According to HSE06, Ba4SiBr4 (C2/m) has a calculated band gap of 0.79 eV.

At the r²SCAN+SOC level, Au9In4 (P-43m) shows a calculated band gap of 0.00 eV.

At the HSE06 level, Ba2LuBiO6 (C2/m) shows a calculated minimum direct band gap of 3.658 eV and an energy difference ΔE with respect to the R-3 phase of -0.12 meV/atom.

According to SevenNet-0 (machine-learned potential), NiZn2O4 (Imma) (-2.25% isotropic strain within the (010) plane) has a volume per atom of 10.4 Å³/atom.

According to r2SCAN, FeCo2PtN (P4/mmm) (pressure: 3 GPa) has a total magnetic moment per atom of 1.29 μ_B/atom.

At the MACE-MPA-0 (machine-learned potential) level, CrRh4 (I4/m) ((001)-plane biaxial strain: -3%, cell clamped out of plane) shows an E_strain of 50.53 meV/atom and an average in-plane stress (tensile positive) of -21.32 GPa.

According to PBEsol, Ta3Cr2 (I4/mmm) has a formation energy of -0.01 eV atom⁻¹.

At the HSE06 level, Pb7Bi3O2 (I4/mmm) shows a volume per atom of 28.2 Å³/atom.

According to OFR2, YScSe (P4/nmm) has an electronic DOS in a window of about ±0.2 eV centered on the Fermi energy of 0.808 states/eV per atom.

At the r2SCAN level, Ba4AsTe2I (I4/mmm) shows a volume per atom of 43.0 Å³/atom.

At the LDA level, Na2LiMnH6 (P-3m1) shows a calculated band gap of 0.00 eV.

At the PBEsol level, 6H-ZnS (ε_[11-20] = +3%, uniaxial) shows a volume per atom of 19.5 Å³/atom. When unstrained ZnS (10-layer polytype, P63mc) is measured, the volume is 19.76 Å³/atom (diffraction).